DFT results

evGW0@r2SCAN gives ZnSnP2 (Aem2) a theoretical minimum vertical band gap of 1.360 eV. When ZnSnP2 (I-42d) is measured, the band gap is 1.66 eV (298 K, direct).
r2SCAN-L predicts that C14H12F4Br2N2 (P21/c) has a theoretical minimum vertical band gap of 3.551 eV.
TASK predicts that Al6 As5 B1 P2 (No. 44) (+1% biaxial strain parallel to (001), zero out-of-plane strain) has a theoretical minimum vertical band gap of 1.291 eV.
SCAN predicts that La2AgAuO4 (P-1) (+1% uniaxial strain along [010]) has a theoretical minimum vertical band gap of 2.105 eV.
M08-SO predicts that C2H6Cd (No. 14) (at a pressure of 1 GPa) has a theoretical minimum vertical band gap of 6.834 eV.
DFT-r2SCAN predicts that Ga2 O3 (No. 62) (cell parameters taken from Sc2O3) has a theoretical minimum vertical band gap of 1.542 eV. Experimentally, unstrained Ga2 O3 (β, C2/m) has a smallest direct gap of 4.9 eV (ARPES).
DFT-HSE06 gives Ga1 H5 K2 (No. 123) a theoretical minimum vertical band gap of 2.510 eV, a GH of 14.29 GPa, a Hill-averaged Young's modulus of 34.85 GPa, an elastic stiffness c11 of 42.60 GPa, an elastic stiffness c12 of 1.56 GPa and an elastic stiffness c13 of 11.06 GPa.
TASK predicts that β-Ga2Se3 ([010] axis strained uniaxially by -0.5%) has a theoretical minimum vertical band gap of 2.366 eV. Experimentally, unstrained Ga2Se3 (β, Cc) has a band gap of 1.98 eV (300 K, electrical).
DFT-PBEsol gives BaGeAs2O8 (C2/m) a theoretical minimum vertical band gap of 2.905 eV.
DFT-r2SCAN predicts that wurtzite BeO (No. 186) ([1-100] axis strained uniaxially by -3.6%) has a theoretical minimum vertical band gap of 8.579 eV. In experiments on unstrained BeO (P63mc), the band gap is 10.59 eV (ground-state structure, not zinc-blende; at Γ).
r2SCAN0 gives S1 Sb3 Sc1 Se4 Te1 (No. 6) (at a pressure of 3 GPa) a theoretical minimum vertical band gap of 1.444 eV.
HSE12 gives Mo2 S1 Se3 (No. 156) a theoretical minimum vertical band gap of 1.677 eV.
revM06 gives Bi3 O16 Sb1 V4 (No. 3) (+0.8% equibiaxial strain in (100)) a theoretical minimum vertical band gap of 4.872 eV.
DD-r2SCANH gives Sc2Ti2O7 (Fd-3m) a theoretical minimum vertical band gap of 4.263 eV.
DFT-HSE06 predicts that Ag1 Ga2 Na1 Te4 (No. 121) has a theoretical minimum vertical band gap of 0.890 eV.
HSE06+D3 predicts that Al1 Ga3 I4 S4 (No. 8) has a theoretical minimum vertical band gap of 2.227 eV and a harmonic mean of the directional hole effective masses of 0.762 m_0.
rev-vdW-DF2 predicts that Al1 Ga7 Se7 Te1 (No. 156) (at a pressure of 2 GPa) has a theoretical minimum vertical band gap of 0.588 eV.
r2SCANh predicts that Cd5 S1 Te5 Zn1 (No. 156) has a theoretical minimum vertical band gap of 1.264 eV.
DD-r2SCANH predicts that Rb2AgBiF6 (Fm-3m) has a theoretical minimum vertical band gap of 6.952 eV and a median of the optical transition energies of 14.50 eV.
DFT-r2SCAN predicts that La4 O12 Ti3 (No. 148) (at a pressure of 6 GPa) has a theoretical minimum vertical band gap of 3.413 eV. As measured, La4 O12 Ti3 (R-3) at ambient pressure has a band gap of 3.95 eV (powder, diffuse reflectance onset).
DFT-PBEsol predicts that cubic K2TeBr6 ([001] axis strained uniaxially by -1%) has a theoretical minimum vertical band gap of 2.095 eV.
OFR2 gives Cl6 K1 Na1 Sr2 (No. 146) a theoretical minimum vertical band gap of 5.395 eV.
AK13 gives C2 N2 Te2 (No. 19) a theoretical minimum vertical band gap of 2.515 eV.
AM05 gives F6 K1 P1 (No. 148) (shear strain of +5.4% between the [0001] and [11-20] directions) a theoretical minimum vertical band gap of 7.575 eV.